{"compound": "skutterudite LaP₁₂Ru₄", "system": "uniaxial [001] strain of -1%", "method": "r²SCAN+D3(BJ)-ATM", "density of states within about 0.4 eV of the Fermi level [states/eV per atom]": 0.194, "energy relative to the unstrained cell [meV/atom]": 1.247, "uniaxial stress, positive in tension [GPa]": -2.673}
{"compound": "CuLuS₃Sr", "space_group": "Cmcm", "method": "PBE", "volume [Å³ per atom]": 21.4, "measured": "volume = 21.15 Å³/atom (298 K, diffraction)"}